Simulation summary

At the r²SCAN+rVV10 level, Ba6SnTe3I2 in C2/m, monoclinic shows a volume of 44.2 Å³ per atom. According to r²SCAN+rVV10, Cs2LiIrCl6 in P-3m1, trigonal has a volume of 26.1 Å³ per atom. According to r²SCAN, Nb2Ru5CuB2 in P4/mbm has a volume of 12.6 Å³ per atom. According to r²SCAN, SrW2Si2C in P4/mmm, tetragonal has a volume of 16.5 Å³ per atom. According to r²SCAN, FeRh8 in I4/mmm, tetragonal has a volume of 13.6 Å³ per atom. According to r²SCAN, Ca2LaNi4Al2 in C2/m has a volume of 19.1 Å³ per atom. At the r²SCAN level, Sr3Pd2Al4 in C2/m, monoclinic shows a volume of 25.5 Å³ per atom. According to r²SCAN, Pt4Au in Immm, orthorhombic has a volume of 15.7 Å³ per atom. At the r²SCAN+rVV10 level, LiZr2Te4 in C2/m, monoclinic shows a volume of 27.6 Å³ per atom. According to r²SCAN, La2RhGe in Amm2 has a volume of 25.4 Å³ per atom. According to r²SCAN+rVV10, NaCl-type potassium iodide has a volume of 43.0 Å³ per atom. In experiments on KI (Fm-3m), the volume is 44.09 Å³/atom (diffraction). According to r²SCAN, Pd4InSn12 in Im-3, cubic has a volume of 25.1 Å³ per atom.